Computed values

orthorhombic bismuth chromite by r2SCAN+U => crystal density 8.80 g/cm^3 [expt.: BiCrO3 (perovskite, C2/c): density 8.715 g/cm³ (from unit-cell volume)]
Sr8Ni8O23 (Pm), pH: 14 by a Pourbaix diagram (r2SCAN+U, with tabulated energies of ions and oxides) => Pourbaix decomposition energy at pH 14 and 1.6 V 0.08 eV per atom, atomic fraction lost to dissolution or gas evolution at pH 14 and 1.6 V (excluding O and H) 50 %, volume of oxygen-bearing solid decomposition products relative to the original volume at 1.6 V and pH 14 0.5
tantalum trifluoride (P1̄) by r2SCAN+rVV10 => crystal density 6.65 g/cm^3, formation energy with respect to competing phases 314 meV atom⁻¹, cohesive energy 5.59 eV per atom
B₄FeNiW₄ (P4/mnc) by r²SCAN => mean atomic volume 10.4 Å³/atom
chromium oxybromide (Pmmn) by r²SCAN (remark: the magnetic order is undecided) => maximum magnetic moment on an individual atom 2.45 μ_B, saturation magnetisation μ_0M_s 0.65 T, energy gain of the FM state over the most stable alternative spin configuration 0.0 meV per magnetic atom
CCdFO₃Rb (P6̄m2) by r²SCAN => formation energy from the elements -1.89 eV per atom
CaO₃V (P2₁/c) by r2SCAN+U => maximum magnetic moment on an individual atom 0.84 μ_B, saturation magnetisation μ_0M_s 0.22 T, energy gain of the FM state over the most stable alternative spin configuration 7.2 meV per magnetic atom
Cl₂Cu₅Fe₃O₆ (I4̄3m) by r²SCAN => maximum magnetic moment on an individual atom 3.51 μ_B, saturation magnetisation μ_0M_s 0.00 T, energy gain of the FM state over the most stable alternative spin configuration -263 meV per magnetic atom
Ba2PdO4 (I4/mmm) by r²SCAN => crystal density 6.78 g/cm^3, cohesive energy 4.77 eV per atom, DOS(EF) 0.53 per eV per atom
CoF₆K₂Pd (P4/mmm) by r2SCAN linear response => spin-wave bandwidth (linear response) 339 meV, linear-response Curie–Weiss temperature ΘCW -436 K, magnon velocity vm calculated by the linear-response method 41.4 km/s
Lu2HfSe4S (C2/m) by r2SCAN+rVV10 => magnetization M 0.00 μ_B/atom
Ba2AsP5 (P1) by r2SCAN+rVV10 => mean atomic volume 24.8 Å³/atom
Bi₃Mn₄Sn (Pmm2) by r²SCAN => mean atomic volume 23.4 Å³/atom
nickel monophosphide (Pbca) by PBE => crystal density 5.83 g/cm^3, formation energy with respect to competing phases 17 meV atom⁻¹, cohesive energy 4.57 eV per atom, DOS(EF) 0.36 per eV per atom
Br₂CrF₂K (C2/c) by r2SCAN+U => mean atomic volume 24.5 Å³/atom
FePSe (P2₁/c) by r²SCAN => mean atomic volume 14.4 Å³/atom
huntite (C₄CaMg₃O₁₂) by PBE => mean atomic volume 10.5 Å³/atom [expt.: volume 10.19 Å³/atom (diffraction)]
CuMgSr (Pnma) by r²SCAN => theoretical Eg 0.00 eV
Ca₇Fe₂O₁₀ (I4/mmm) by r2SCAN+U => formation energy from the elements -2.79 eV per atom
Rb2AgBiI6 (Fm-3m) by HSE06 => magnetization M 0.00 μ_B/atom
BaHfSe3 (Pnma) by HSE06 => theoretical direct gap Eg^dir 1.06 eV
KNaIrO4 (C2/c) by r2SCAN+rVV10 => formation energy from the elements -1.29 eV per atom
BaAc2Si2O8 (R-3m) by PBE => magnetization M 0.00 μ_B/atom
Rb2Mn3SnAs4 (Cm) by r2SCAN+rVV10 => magnetization M 0.00 μ_B/atom
Co4Be3Si (Im-3m) by r²SCAN => mean atomic volume 8.9 Å³/atom
O₅TeY₂ (P1̄) by PBE => mean atomic volume 15.0 Å³/atom
Cl₆CrRb₂Sn (P1̄) by r2SCAN+rVV10 => maximum magnetic moment on an individual atom 3.38 μ_B, saturation magnetisation μ_0M_s 0.00 T, energy gain of the FM state over the most stable alternative spin configuration -8.8 meV per magnetic atom
Gd₃Li₂Mg₁₃Ru₂ (P4/mmm) by r²SCAN => crystal density 3.75 g/cm^3, formation energy with respect to competing phases 30 meV atom⁻¹, cohesive energy 2.58 eV per atom, DOS(EF) 0.45 per eV per atom
Gd2Ni3B3C2 (P4/nmm) by r²SCAN (remark: the magnetic order is undecided) => magnetization M 1.44 μ_B/atom
CoFe₃P₂Zr (Pmn2₁) by r²SCAN => maximum magnetic moment on an individual atom 2.52 μ_B, saturation magnetisation μ_0M_s 1.10 T, magnitude of the spin polarization at the Fermi level 43 %, energy gain of the FM state over the most stable alternative spin configuration 51 meV per magnetic atom
LiRb₂Se₄V (Fddd) by PBE => mean atomic volume 32.5 Å³/atom
O₄SeTc (C2/m) by r2SCAN+rVV10 => formation energy from the elements -1.18 eV per atom